CdInAlO4 (R3m), +2% uniaxial strain along [11-20] | SevenNet-0+D3(BJ) (machine-learned potential) | mean atomic volume: 12.6 Å3/atom
trigonal Ga1 Ge1 H1 Sr1 (P3m1, #156), (10-10) in-plane biaxial strain of +2%, no out-of-plane cell relaxation | DFT (PBE) | calculated smallest direct gap: 0.183 eV
TiZrN2 (P4/mmm), at 2 GPa | DFT (PBEsol) | mean atomic volume: 10.6 Å3/atom
tetragonal In2 N5 Sc3 (I4/mmm, #139), +0.75% equibiaxial strain in (110) | DFT (PBEsol) | strain energy: 1.412 meV/atom | average in-plane stress (tensile positive): 2.729 GPa
rhombohedral Hg1 Mg2 O4 Sn1 (R3m, #160) | DFT-LDA (remark: doubtful: it includes the strain energy of another functional's geometry) | formation enthalpy: -1.89 eV per atom
rhombohedral Cu2 Nb1 O6 Ta1 (R-3, #148) | DFT (PBEsol) | CBM effective mass: 0.55 m_e
monoclinic Bi1 Sb1 Te3 (C2, #5) | DFT-LDA | mean atomic volume: 31.9 Å3/atom
trigonal S1 Se2 Te1 Ti2 (P3m1, #156) | LAK | calculated band-gap energy: 0.00 eV
cubic Pt1 S1 Te1 (F-43m, #216) | r2SCAN meta-GGA | calculated band-gap energy: 0.80 eV
A-La2O3, +2% strain along the [0001] axis, no transverse cell relaxation | PBE+D3(BJ) | CBM effective mass: 1.53 m_e
monoclinic Al3 Au1 Li2 O6 (C2/m, #12) | DFT (PBE) | ρ: 5.086 g/cm3 | average nearest-neighbor distance: 1.895 Å | a-axis lattice constant: 14.25 Å | lattice parameter b: 2.917 Å | c: 6.660 Å | conventional-cell β: 113.8 degrees
tetragonal Bi2 O1 Te2 (P4/nmm, #129) | PBE+D3(BJ) | mean atomic volume: 27.8 Å3/atom
rhombohedral Al2 N1 P1 (R3m, #160), +0.75% equibiaxial strain in (0001) | CHGNet 0.3.0 (machine-learned potential) (remark: doubtful: it relaxed to a cell whose proportions differ from the given one's by over 8%; without LO-TO splitting) | highest optical phonon frequency at Γ: 436 cm^-1
tetragonal Al1 Fe1 La2 O6 (P4/mmm, #123) | PET-OMat-S (machine-learned potential) | bulk modulus: 128 GPa
monoclinic Cd4 Hg4 S7 Se1 (Pm, #6), (001) in-plane biaxial strain of +1%, no out-of-plane cell relaxation | RPBE | strain energy: 2.041 meV/atom | average in-plane stress (tensile positive): 1.163 GPa
trigonal Ge2 Sb1 Sc1 Te5 (P3m1, #156), -0.75% equibiaxial strain in (0001) | GLLB-SC | CBM effective mass: 0.54 m_e
Bi1 I1 Te1, 2D sheet, strained -0.75% along both in-plane axes | DFT (PBE) | lowest zone-center optical phonon frequency (negative if imaginary): 59.47 cm^-1
cubic Cs2 F6 Si1 (Fm-3m, #225) | PET-MAD-S 1.6 (machine-learned potential) | mean atomic volume: 19.5 Å3/atom; vs lab value: volume = 19.52 Å³/atom (diffraction)
hexagonal Ag2 Al1 Ga1 O4 (P-6m2, #187) | MACE-MPA-0 (machine-learned potential) | stiffness matrix element C44: 29.13 GPa
AgAu3O2 (R-3m), +1.5% biaxial strain in the (0001) plane | DFT (PBEsol) | mean atomic volume: 17.4 Å3/atom
MgZn4CuO6 (P3m1) | MACE-MPA-0 (machine-learned potential) (remark: without LO-TO splitting) | highest optical phonon frequency at Γ: 523 cm^-1
trigonal Al1 Cu1 Te2 (P3m1, #156) | AM05 | mean atomic volume: 27.3 Å3/atom
α-WB | WC | calculated band-gap energy: 0.00 eV; vs lab value: band gap = 0 eV (a metal, no gap)
B11 TiAg (P4/nmm), -0.8% biaxial strain in the (110) plane | r2SCAN meta-GGA | mean atomic volume: 17.0 Å3/atom; vs lab value: unstrained TiAg (P4/mmm): volume = 17.17 Å³/atom (diffraction)
monoclinic Al1 Ga1 Li2 O4 (C2/m, #12) | DFT (PBEsol) | ρ: 4.282 g/cm3 | average nearest-neighbor distance: 1.976 Å | a-axis lattice constant: 9.684 Å | lattice parameter b: 2.858 Å | c: 4.964 Å | conventional-cell β: 99.73 degrees
trigonal Ge1 Si5 (P3m1, #156), at a pressure of 3 GPa | GFN1-xTB (tight binding) | calculated smallest direct gap: 1.006 eV
trigonal C5 Si1 (P-3m1, #164) | HSE06@PBE | calculated band-gap energy: 1.62 eV
Sc3InAlN5 (R3m), +3% biaxial strain in the (0001) plane, other dimensions held | DFT (PBEsol) | CBM effective mass: 0.40 m_e
cubic Co1 Cs3 F6 (Fm-3m, #225) | SevenNet-l3i5+D3(BJ) (machine-learned potential) (remark: not the ground state) | mean atomic volume: 20.2 Å3/atom
Hf2Ta3C5 (C2/m) | LDA (VWN) | electronic density of states near the Fermi level (within about 0.2 eV): 0.271 states/eV per atom
rock-salt CsBr | DFT (PBE) | low-frequency dielectric constant: 6.1; vs lab value: CsBr (Pm-3m): static permittivity = 6.66 (290 K)
monoclinic Al1 As6 B5 (Pm, #6), (100) in-plane biaxial strain of +3%, no out-of-plane cell relaxation | rev-vdW-DF2 | strain energy: 23.70 meV/atom | average in-plane stress (tensile positive): 7.724 GPa